First-principles data

* Cr5Rb3O10 in Cm: r²SCAN+rVV10 formation energy from the elements -2.3 eV atom⁻¹
* GaPdY in Pnma: DFT (PBE) B0 95 GPa
* Fe2O3 in C2/c: r²SCAN+U volume 11 Å³/atom [measured: volume = 10.07 Å³/atom (293 K, diffraction)]
* Ga2Ru3Ge3 in P-1: r2SCAN meta-GGA formation energy from the elements -0.3 eV atom⁻¹
* AgFeSe2 in Pna21, transition: Néel: r²SCAN linear response, mean field Néel temperature in the mean-field approximation (linear response) 1306 K
* SnZr2Se6 in P-31m: r²SCAN+rVV10 calculated bandgap 0.1 eV
* CoYSi in Pnma: r2SCAN meta-GGA shear modulus G 63 GPa, Young's modulus 156 GPa
* Ca3NTe in Pm-3m: DFT (PBE) net magnetization 0.0 μ_B/atom
* GdSF in P4/nmm: r2SCAN meta-GGA shear modulus G 58 GPa, Young's modulus 149 GPa
* ScAgRb2Cl6 in Fm-3m: r²SCAN+rVV10 volume 27 Å³/atom
* VAs2 in C2/m: the RPA on formation and cohesion (on PBEsol's orbitals) (remark: from grey As) energy of formation from the elements within the RPA -0.47 eV atom⁻¹
* Co3O4 in C2/m: r²SCAN+U+rVV10 formation energy from the elements -1.1 eV atom⁻¹ [measured: Co3O4 (cubic, Fd-3m): formation enthalpy = -878.6 kJ/mol (298 K)]
* FeMgAs in P-62m: r2SCAN meta-GGA largest local moment 2.70 μ_B, saturation magnetisation μ_0M_s 0.00 T, magnitude of the spin polarisation P at the Fermi energy 0.0 %, min(E_non-FM) − EFM -29.8 meV per magnetic atom
* ErBaAgS3 in C2/m: DFT (PBE) volume 25 Å³/atom [measured: volume = 24.02 Å³/atom (diffraction)]
* HfOSe in P213: r2SCAN meta-GGA volumetric mass density 9.31 g/cm^3, decomposition energy (negative if stable) 68 meV atom⁻¹, cohesive energy of the solid 6.55 eV atom⁻¹
* ReMoWB6 in P3m1: r2SCAN meta-GGA volumetric mass density 10.73 g/cm^3, cohesive energy of the solid 6.88 eV atom⁻¹, density of states at the Fermi energy 0.27 per eV per atom